Pd₃Cu₂In₂ (R3̄m), +1% (0001) biaxial strain; PBEsol; volume per atom 16 Å³/atom
CaBi₂ZrO₆ (R3), at p = 8 GPa; r²SCAN; calculated band gap Eg 3.5 eV
CdSb₂ (I4₁22); PBEsol; bulk modulus B0 36 GPa
Fe4Pt6CoNi (P4/mmm), at 4 GPa; r²SCAN; volume per atom 13 Å³/atom
Mg₄Pt₂PdAu (R3̄m); HSE06; volume per atom 16 Å³/atom
Rb₂AuBr₇ (I4/mmm); r²SCAN; electron band mass 0.36 m_e
Mn₃Al₂B₂ (Cmmm), ISPIN = 1; vdW-DF-cx; near-Fermi-level density of states (DOS, window half-width ≈ 0.4 eV) 0.874 states/eV per atom
Al₃GaS₄F₄ (P3m1); rVV10; electron band mass 0.34 m_e
TiMo3SSe7 (Cm), at 2 GPa; mBEEF; near-Fermi-level density of states (DOS, window half-width ≈ 0.4 eV) 0.313 states/eV per atom
Ag₂ZnSiS₂Te₂ (Fmm2); HSE06; calculated band gap Eg 0.7 eV
NiCu₆Zn (P4/mmm), +0.75% (001) biaxial strain; PBEsol; near-Fermi-level density of states (DOS, window half-width ≈ 0.2 eV) 0.354 states/eV per atom; energy difference ΔE with respect to the unstrained lattice 0.301 meV/atom; average in-plane stress (tensile positive) 0.864 GPa
HfGa2-type TiAl₂, -0.75% (001) biaxial strain; LDA; calculated band gap Eg 0.0 eV
Pd3Cu7 (C2/m); r2SCAN+D3(BJ); enthalpy of formation -0.1 eV per atom
AgCu₂Al₄ (R3̄m); HSE06; calculated band gap Eg 0.0 eV
GeSiO₄ (P4̄2₁m), +1.6% (001) biaxial strain; HSE06@PBE; calculated Eg^dir 4.906 eV
CdSe (Fm3̄m), under uniaxial strain of -0.75% in the [001] direction; MACE-MPA-0 (machine-learned potential); volume per atom 24 Å³/atom [experiment: unstrained CdSe (P63mc): volume = 28.05 Å³/atom (diffraction)]